Simulation summary

W4PtSi7 [Amm2], at 4 GPa by GGA-PBEsol → calculated band gap 0.00 eV
GeSi2N4 [Cc, No. 9], +2% biaxial strain in the (001) plane by GFN1-xTB (tight binding) → calculated band gap 3.07 eV
MgScGaSnN4 [Pm, No. 6], +3.6% biaxial strain in the (100) plane, other dimensions held by HSE06+D3(BJ)-ATM → calculated band gap 2.09 eV
B3NP2 [Imm2, No. 44], +2% biaxial strain in the (100) plane by GFN1-xTB (tight binding) → calculated band gap 1.97 eV
Cd3Hg3S4Se2 [Cm, No. 8], -0.8% uniaxial strain along [100] by GGA-PBE (remark: doubtful: so small a gap may close between the k-points) → calculated band gap 0.02 eV
TiSn3Te8 [P-3m1, No. 164] by PBE+D3(BJ) → calculated band gap 0.00 eV
In3PAs2 [I-4m2, No. 119] by HSE → calculated band gap 0.47 eV; vs observed: In3PAs2 (alloy, F-43m): band gap 0.7 eV (0 K, transmission edge and photoluminescence)
K3NbO8 [I-42m, No. 121], +3.6% biaxial strain in the (100) plane by GGA-PBE → calculated band gap 2.84 eV
H2O [P42nm, No. 102], +3.6% uniaxial strain along [001], other dimensions held by GW (G₀W₀@PBE) → calculated band gap 8.90 eV; vs observed: unstrained H2O (ice, P63/mmc): optical gap 7.4 eV (ultraviolet absorption edge)
Zn2Ga3AlO8 [R-3m, No. 166] by GGA-PBE → calculated band gap 2.86 eV
Zr2Ti2VN5 [R-3m, No. 166], -0.8% biaxial strain in the (0001) plane by GGA-PBEsol → calculated band gap 0.00 eV
Ag2CuSn [Pmm2, No. 25], at 20 GPa by PBEsol+SOC → calculated band gap 0.00 eV
Ge2SbAsTe5 [P3m1, No. 156], +1% biaxial strain in the (0001) plane by rev-vdW-DF2 → calculated band gap 0.17 eV
InAlSb2 [R3m, No. 160], at 2 GPa by GGA-PBEsol → calculated band gap 0.38 eV
In3GaAl2N6 [P3m1, No. 156], +2.4% biaxial strain in the (11-20) plane, other dimensions held by HSE06@PBE → calculated band gap 1.35 eV
BaAl2HfO6 [P4/mmm] by GGA-PBE → calculated band gap 2.08 eV
LiBO2 [P21/c, No. 14] by GLLB-SC → calculated band gap 9.63 eV; vs observed: optical gap 7.56 eV (vacuum-UV transmission cutoff)
Mo2S3Se [P3m1, No. 156] by GW (G₀W₀@PBE) → calculated band gap 1.13 eV; vs observed: Mo2S3Se (alloy, P63/mmc): optical gap 1.79 eV (1 layer, photoluminescence)
MgSO4 [Cmcm, No. 63], +1.8% shear strain between [010] and [100] by HSE06@PBE → calculated band gap 7.49 eV
TaNb3P4 [Pmm2, No. 25] by HSE → calculated band gap 0.00 eV
KLaZrNbO6 [F-43m], at 5 GPa by GGA-PBEsol → calculated band gap 0.00 eV
BaCaZr2O6 [Amm2, No. 38], on the lattice of BaSrZr2O6 by HSE06@PBE → calculated band gap 5.26 eV
baddeleyite-type HfO2 by r²SCAN → calculated band gap 4.60 eV; vs observed: band gap 5.8 eV (monoclinic)
Cd2B2O5 [P-1, No. 2] by HSE → calculated band gap 4.16 eV
Cd4S2SeTe [Pm, No. 6], at 1 GPa by GGA-PBE → calculated band gap 0.35 eV
Cd5Ga3 [R-3m, No. 166] by GGA-PBEsol → calculated band gap 0.00 eV
SnSi5Ge6 [Pm, No. 6], +1.8% shear strain between [010] and [100] by HSE → calculated band gap 0.82 eV
NaMn2InS4 [I-42m, No. 121] by HSE → calculated band gap 3.19 eV
Cs2LiVS4 [Fddd, No. 70], +2.4% uniaxial strain along [010] by GGA-PBE → calculated band gap 1.65 eV
ZrMoMn2Ru4 [R-3m], -1.5% biaxial strain in the (0001) plane by GGA-PBEsol → calculated band gap 0.00 eV
InPbI3 [Cmcm, No. 63] by HSE → calculated band gap 2.31 eV
TaVN2 [P3m1, No. 156] by r2SCAN+rVV10 → calculated band gap 0.00 eV